Simulation summary

MoW [R-3m, no. 166] was studied in DFT-PBEsol, where its density equals 14.57 g/cm³, its mean distance to the nearest neighbour equals 2.700 Å, its lattice constant a equals 2.972 Å, its lattice constant c equals 12.51 Å and its mean distance from the W site to its 6 nearest neighbours equals 2.700 Å.
ZnCdS₂ [R3m, no. 160] was studied in DFT-PBEsol, where its density equals 4.573 g/cm³, its mean distance to the nearest neighbour equals 2.373 Å, its lattice constant a equals 3.944 Å, its lattice constant c equals 19.57 Å and its mean distance from the S site to its 4 nearest neighbours equals 2.429 Å.
Experiment gives CoMnP (Pnma) a = 5.96, b = 3.49, c = 6.717 Å (diffraction, on the paper's own axes). CoMnP [Pnma, no. 62] was studied in DFT (LDA), where its density equals 7.690 g/cm³, its mean distance to the nearest neighbour equals 2.197 Å, its lattice constant a equals 5.644 Å, its lattice constant b equals 3.400 Å, its lattice constant c equals 6.519 Å and its mean distance from the Co site to its 12 nearest neighbours equals 2.450 Å.
Within DFT-PBEsol, PbGe₃S₄ [Cm, no. 8] is found to have a density of 5.439 g/cm³, a mean distance to the nearest neighbour of 2.441 Å, a lattice constant a of 11.45 Å, a lattice constant b of 7.678 Å, a lattice constant c of 4.047 Å and a β of the conventional cell of 108.2 °.
potassium lanthanum fluoride [P-6m2, no. 187] was studied in DFT-PBEsol, where its density equals 5.167 g/cm³, its mean distance to the nearest neighbour equals 2.395 Å, its lattice constant a equals 4.154 Å, its lattice constant c equals 5.462 Å and its mean distance from the K site to its 3 nearest neighbours equals 2.398 Å.
Within DFT-PBE, YNMO [P-6m2, no. 187] is found to have a density of 5.163 g/cm³, a mean distance to the nearest neighbour of 1.974 Å, a lattice constant a of 3.560 Å, a lattice constant c of 11.35 Å and a mean distance from the Ni site to its 5 nearest neighbours of 1.973 Å.
As measured, BaSnO3 (Pm-3m) has a density of 7.24 g/cm³ (cubic, 298 K) and a = 4.116 Å (cubic perovskite). Within DFT-PBEsol, cubic barium stannate is found to have a density of 7.140 g/cm³, a mean distance to the nearest neighbour of 2.239 Å, a lattice constant a of 4.135 Å and a mean distance from the Sn site to its 6 nearest neighbours of 2.068 Å.
In the lab, CoCrP (Pnma) shows a = 5.765, b = 3.552, c = 6.682 Å (cell quoted from ICSD 622489, on the paper's own axes). CoCrP [Pnma, no. 62] was studied in DFT-PBEsol, where its density equals 7.309 g/cm³, its mean distance to the nearest neighbour equals 2.227 Å, its lattice constant a equals 5.629 Å, its lattice constant b equals 3.481 Å, its lattice constant c equals 6.582 Å and its mean distance from the Cr site to its 13 nearest neighbours equals 2.599 Å.